{"formula": "rock-salt RbBr", "sg": "No. 225", "xc": "HSEsol", "lattice constant a [Å]": 6.843, "experiment": "a = 6.88 Å (rock salt)"}
{"formula": "Ga4SnS7", "sg": "Pc", "xc": "r²SCAN", "lattice constant a [Å]": 7.312, "lattice constant b [Å]": 6.415, "lattice constant c [Å]": 12.522, "experiment": "a = 7.269, b = 6.361, c = 12.408 Å (293 K, X-ray diffraction, on the paper's own axes)"}
{"formula": "YbCl2", "sg": "Pbca", "xc": "vdW-DF3-opt2", "lattice constant a [Å]": 6.610, "lattice constant b [Å]": 12.868, "lattice constant c [Å]": 6.882, "experiment": "a = 6.7, b = 13.18, c = 6.96 Å (diffraction, on the paper's own axes)"}
{"formula": "magnesite (MgCO3)", "sg": "R-3c", "xc": "vdW-DF2", "lattice constant a [Å]": 4.714, "lattice constant c [Å]": 15.276, "experiment": "a = 4.633, c = 15.016 Å (magnesite, synthetic)"}
{"formula": "calciotantite (CaTa4O11)", "xc": "GGA-PBEsol", "lattice constant a [Å]": 6.205, "lattice constant c [Å]": 12.302, "experiment": "a = 6.213, c = 12.265 Å (diffraction)"}
{"formula": "zircon-type TbVO4", "xc": "BLYP", "lattice constant a [Å]": 7.291, "lattice constant c [Å]": 6.395, "experiment": "a = 7.15, c = 6.31 Å (diffraction)"}
{"formula": "orthorhombic K2SO4", "xc": "BLYP", "lattice constant a [Å]": 7.679, "lattice constant b [Å]": 5.984, "lattice constant c [Å]": 10.382, "experiment": "a = 7.451, b = 5.75, c = 10.04 Å (200 K, diffraction, on the paper's own axes)"}
{"formula": "CsOH", "sg": "No. 36", "xc": "rev-vdW-DF2", "lattice constant a [Å]": 4.334, "lattice constant b [Å]": 11.361, "lattice constant c [Å]": 4.441}
{"formula": "calcite-type FeBO3", "xc": "r²SCAN+D4", "lattice constant a [Å]": 4.618, "lattice constant c [Å]": 14.430, "experiment": "a = 4.628, c = 14.488 Å (calcite type, 298 K, X-ray powder diffraction)"}
{"formula": "AlVTe2O8", "sg": "No. 14", "xc": "vdW-DF3-opt2", "lattice constant a [Å]": 7.844, "lattice constant b [Å]": 4.826, "lattice constant c [Å]": 17.581, "cell angle β [degrees]": 113.26, "experiment": "a = 7.935 Å (298 K, X-ray diffraction, on the paper's own axes)"}
{"formula": "chromium phosphide (CrP4)", "sg": "No. 15", "xc": "r²SCAN", "lattice constant a [Å]": 5.188, "lattice constant b [Å]": 10.848, "lattice constant c [Å]": 5.924, "cell angle β [degrees]": 111.21, "experiment": "a = 5.191, b = 10.76, c = 5.771 Å (on the paper's own axes)"}
{"formula": "gadolinium carbide (GdC2)", "sg": "No. 139", "xc": "r²SCAN", "lattice constant a [Å]": 3.724, "lattice constant c [Å]": 6.263, "experiment": "a = 3.72, c = 6.27 Å (CaC2 type)"}
{"formula": "Cs2ZnGe3S8", "sg": "No. 14", "xc": "r²SCANh", "remark": "it relaxed far from the starting structure", "lattice constant a [Å]": 7.308, "lattice constant b [Å]": 17.049, "lattice constant c [Å]": 15.640, "cell angle β [degrees]": 124.22}
{"formula": "antifluorite Rb2O", "xc": "LDA", "lattice constant a [Å]": 6.535, "experiment": "a = 6.742 Å (cubic)"}
{"formula": "Sn2P2Se6", "sg": "No. 14", "xc": "BEEF-vdW", "lattice constant a [Å]": 7.021, "lattice constant b [Å]": 7.910, "lattice constant c [Å]": 12.179, "cell angle β [degrees]": 124.00, "experiment": "a = 6.81, b = 7.679, c = 11.706 Å (diffraction structure determination, on the paper's own axes)"}
{"formula": "cubic Mg2Ge", "xc": "LAK", "lattice constant a [Å]": 6.384, "experiment": "a = 6.389 Å (anti-fluorite, 298 K)"}
{"formula": "rock-salt GdN", "xc": "r²SCANh", "lattice constant a [Å]": 4.976, "experiment": "a = 4.999 Å"}
{"formula": "pyrite FeS2", "xc": "HSE", "lattice constant a [Å]": 5.422, "experiment": "a = 5.42 Å (C2 (pyrite type), diffraction)"}
{"formula": "NaBa4Sb3O12", "sg": "No. 229", "xc": "HSE", "lattice constant a [Å]": 8.288, "experiment": "a = 8.221 Å (cubic)"}
{"formula": "α-Cd3As2", "sg": "No. 142", "xc": "revTPSS", "lattice constant a [Å]": 12.668, "lattice constant c [Å]": 25.429, "experiment": "a = 12.665, c = 25.516 Å (body-centred tetragonal I41/acd, single crystal, X-ray diffraction)"}
{"formula": "yellow-phase CsSnI3", "sg": "Pnma", "xc": "GGA-PBE", "lattice constant a [Å]": 10.873, "lattice constant b [Å]": 4.818, "lattice constant c [Å]": 18.059, "experiment": "a = 10.35, b = 4.763, c = 17.684 Å (300 K, X-ray diffraction, on the paper's own axes)"}
{"formula": "intermetallic GdPd", "sg": "No. 63", "xc": "r²SCAN+rVV10", "lattice constant a [Å]": 3.749, "lattice constant b [Å]": 10.610, "lattice constant c [Å]": 4.519, "experiment": "a = 3.736, b = 10.55, c = 4.548 Å (diffraction, on the paper's own axes)"}
{"formula": "vulcanite CuTe", "sg": "No. 59", "xc": "AM05", "lattice constant a [Å]": 3.190, "lattice constant b [Å]": 3.944, "lattice constant c [Å]": 7.577, "experiment": "a = 3.15 Å (powder X-ray diffraction, on the paper's own axes)"}
{"formula": "α-NiS", "xc": "HSEsol", "lattice constant a [Å]": 3.444, "lattice constant c [Å]": 5.429, "experiment": "a = 3.439, c = 5.348 Å (NiAs type, form stable above 485 C)"}
{"formula": "tetragonal KO2", "xc": "GGA-PBEsol", "lattice constant a [Å]": 3.857, "lattice constant c [Å]": 6.588, "experiment": "a = 4.033, c = 6.699 Å (tetragonal)"}
{"formula": "oldhamite (CaS)", "xc": "vdW-DF2", "lattice constant a [Å]": 5.777, "experiment": "a = 5.67 Å (rocksalt, 298 K)"}
{"formula": "Ta4AlC3", "sg": "P63/mmc", "xc": "HSE06+D3", "lattice constant a [Å]": 3.049, "lattice constant c [Å]": 24.292, "experiment": "a = 3.108, c = 24.057 Å (polycrystal, XRD)"}
{"formula": "orthorhombic I", "sg": "No. 64", "xc": "AM05", "remark": "it relaxed far from the starting structure", "lattice constant a [Å]": 17.070, "lattice constant b [Å]": 4.486, "lattice constant c [Å]": 9.757, "experiment": "a = 7.265, c = 9.791 Å (on the paper's own axes)"}
{"formula": "NaCl-type YbS", "xc": "GGA-PBEsol", "lattice constant a [Å]": 5.465, "experiment": "a = 5.68 Å"}
{"formula": "Ce15B8N25", "sg": "No. 167", "xc": "HSE06+D3", "lattice constant a [Å]": 14.042, "lattice constant c [Å]": 20.753, "experiment": "a = 14.5, c = 21.155 Å (diffraction)"}
{"formula": "Li2In2SiS6", "sg": "Cc", "xc": "r²SCAN+D4", "lattice constant a [Å]": 12.111, "lattice constant b [Å]": 7.008, "lattice constant c [Å]": 12.091, "cell angle β [degrees]": 110.21, "experiment": "a = 12.074, b = 7.022, c = 12.08 Å (single crystal, 296 K, single-crystal diffraction, on the paper's own axes)"}
{"formula": "Na2Ti6O13", "sg": "C2/m", "xc": "PBE+D3", "lattice constant a [Å]": 15.067, "lattice constant b [Å]": 3.733, "lattice constant c [Å]": 9.224, "cell angle β [degrees]": 98.92}